ScAl5N6 (C2/m, monoclinic), under uniaxial strain of -2% in the [010] direction by mBJ → reciprocal of the direction-averaged inverse hole effective mass 0.619 m_0
Bi2S3, isolated sheet, using the Bi2Se3 cell parameters by DFT (PBE) (remark: without LO-TO splitting) → highest optical phonon frequency at Γ 236 1/cm
GeSi2N4 (Pm, monoclinic), uniaxial strain ∥ [100]: +1.5%, transverse dimensions constant by HSE06@PBE → theoretical energy band gap 4.84 eV
Ge5SiN8 (Pm, monoclinic), under 10 GPa by HSE06@PBE → theoretical energy band gap 4.13 eV
Ti2NbTa2C5 (R3m), -3% uniaxial strain along [0001] by DFT (PBEsol) → theoretical energy band gap 0.00 eV
Lu2FeCoC2 (Pmmm, orthorhombic) by DFT (PBEsol) → first-shell Fe bond distance (max.) 1.802 Å
rock-salt HfC, under uniaxial strain of +0.5% in the [001] direction by SevenNet-l3i5 (machine-learned potential) → wavenumber of the lowest-lying optical phonon at the Brillouin zone centre (negative if imaginary) 296.8 1/cm
AgInBi (Imm2, orthorhombic), under uniaxial strain of +1% in the [010] direction by DFT (r2SCAN) → first-shell Bi bond distance (max.) 3.563 Å, average transverse strain -0.393 %
SiO2 (Imma, orthorhombic), under biaxial strain of +0.8% in the (100) plane by non-SCC DFTB (tight binding) → cell volume per atom 18.0 Å^3/atom; vs measured: unstrained SiO2 (P3221): volume 12.58 Å³/atom (298 K, diffraction)
PtHgIn (P3m1, trigonal), P3m1 site ordering, fraction of unlike pairs = 67% by PET-MAD-S 1.6 (machine-learned potential) → C44 14.53 GPa, Poisson's ratio (Voigt–Reuss–Hill average) 0.429, longitudinal sound velocity v_l (polycrystalline) 2.967 km/s, S-wave velocity of the polycrystalline material 1.043 km/s, Θ_D (elastic) 125.5 K
WPtS2Se2 (C2/m, monoclinic) by rVV10 → ρ 7.798 g/cm³, mean distance to the closest neighbouring atom 2.478 Å, a-axis length 12.54 Å, b 3.549 Å, c lattice constant 6.438 Å, cell angle beta (conventional cell) 116.7 °
KScSTe (R3m), +0.75% uniaxial strain along [11-20] by MACE-MPA-0+D3(BJ) (machine-learned potential) → energy difference ΔE with respect to the unstrained lattice 0.282 meV per atom, longitudinal stress in uniaxial tension (+) or compression (−) 0.451 GPa
MgNi4PbSi2 (P-6m2, hexagonal) by SevenNet-0 (machine-learned potential) (remark: doubtful: it relaxed to a cell whose proportions differ from the given one's by over 8%) → wavenumber of the lowest-lying optical phonon at the Brillouin zone centre (negative if imaginary) 54.59 1/cm
BaCd2PAs (P4mm, tetragonal), using the BaCa2PAs cell parameters by PET-OMat-S+D3(BJ) (machine-learned potential) → C44 5.23 GPa, Poisson's ratio (Voigt–Reuss–Hill average) 0.312, longitudinal sound velocity v_l (polycrystalline) 2.309 km/s, S-wave velocity of the polycrystalline material 1.206 km/s, Θ_D (elastic) 122.5 K
MoP (P-6m2, hexagonal) by DFT (PBE) → enthalpy of formation -0.68 eV per atom
Ga3TeSeS, isolated sheet, biaxially strained in plane by +0.75% by DFT (PBE) → electron affinity 3.78 eV